DFT results

trigonal Nb₄CN₃ [P3m1, No. 156]
functional: DFT-LDA
enthalpy of formation: -1.19 eV atom⁻¹

trigonal MgCdSSe [P3m1, No. 156]
functional: GLLB-SC
electron effective mass: 0.22 m_e

monoclinic Co₄Ni₄Si₃Ge [Pm, No. 6], +2% uniaxial strain along [010], other dimensions held
functional: GGA-PBE
calculated energy band gap: 0.00 eV

In2GeSiO7 [Cm]
functional: GGA-PBE
remark: doubtful
reciprocal of the direction-averaged inverse hole effective mass: 2.388 m_e

cubic Na₈MnAs₄ [Fd3̄m, No. 227]
functional: GGA-PBE
net magnetic moment μ: 0.00 μB per atom

tetragonal ZrVSi [P4/nmm, No. 129], +4.5% shear strain between [001] and [100]
functional: DFT-LDA
near-Fermi-level density of states (DOS, window half-width ≈ 0.2 eV): 0.487 states/eV per atom
elastic strain energy: 10.81 meV atom⁻¹
shear stress component: 4.931 GPa

gamma-Sn₃N₄
functional: LAK
calculated min. direct gap: 1.319 eV
measured: band gap 1.55 eV (γ, spinel)

Ta5Nb [P2/m]
functional: PET-MAD-S 1.6 (machine-learned potential)
Hill-averaged shear modulus GH: 30.73 GPa
aggregate Young's modulus Y (VRH): 85.47 GPa

rhombohedral InScO₃ [R3c, No. 161]
functional: GGA-PBEsol
a-axis lattice constant: 5.410 Å
c-axis lattice parameter: 14.44 Å
ρ_calc: 5.657 g/cm³
average nearest-neighbor distance: 2.074 Å
shortest Sc nearest-neighbour distance: 2.061 Å
longest Sc bond length in the first coordination shell: 2.194 Å

tetragonal Zn₂SSe [P4̄m2, No. 115]
functional: HSE06@PBE
calculated energy band gap: 2.74 eV

rock-salt LiCl [Fm-3m], +2% biaxial strain in the (001) plane
functional: GW (G0W0@PBE)
calculated energy band gap: 8.95 eV
measured: unstrained LiCl (Fm-3m): band gap 9.4 eV

TlBr, isolated sheet, +1.6% biaxial strain in its plane
functional: GGA-PBE
lowest q = 0 optical phonon frequency ν_opt (minus sign if imaginary): 23.24 cm⁻¹